* La$_3$Pt$_3$InSn$_2$ (space group Amm2): r²SCAN+SOC cell volume per atom 23.8 Å3/atom
* Cs$_2$PoI$_6$ (space group Fm$\bar{3}$m): r²SCAN+rVV10 cell volume per atom 45.4 Å3/atom [measured: volume = 45.52 Å³/atom (diffraction)]
* La6GeTe3S2 (space group C2/m): SevenNet-l3i5 (machine-learned potential) cell volume per atom 30.8 Å3/atom
* Zr3Se (space group I-4): r²SCAN cell volume per atom 20.8 Å3/atom
* ilmenite-type ZnSnO3 (space group R-3): r²SCAN cell volume per atom 11.5 Å3/atom
* Sc3RhCu2 (space group P-3m1): SevenNet-l3i5 (machine-learned potential) cell volume per atom 17.2 Å3/atom
* MgYAg$_2$ (space group P4/mmm): HSE12s cell volume per atom 21.7 Å3/atom
* Zn$_2$InSb$_2$ (space group P$\bar{3}$m1): r²SCAN cell volume per atom 25.0 Å3/atom
* Pt$_2$AgGa (space group Fmmm): r²SCAN cell volume per atom 15.4 Å3/atom
* IrNi$_6$Ag (space group P4/mmm): HSE (remark: doubtful) cell volume per atom 12.3 Å3/atom
* MoGe (space group P2$_1$3): PET-OMAD-S (machine-learned potential) cell volume per atom 15.1 Å3/atom
* ZrNbIr$_{10}$ (space group C2/m): r²SCAN cell volume per atom 14.9 Å3/atom
* Ti$_4$Fe (space group I4/m): MACE-MPA-0 (machine-learned potential) cell volume per atom 15.3 Å3/atom
* K2IrBr6 (space group Fm-3m): r²SCAN cell volume per atom 30.3 Å3/atom
* Ag$_3$Al (space group R$\bar{3}$m): PET-OMAD-S (machine-learned potential) cell volume per atom 16.4 Å3/atom
* BaAuZn$_2$Si (space group I4mm): PET-OMat-S (machine-learned potential) cell volume per atom 22.1 Å3/atom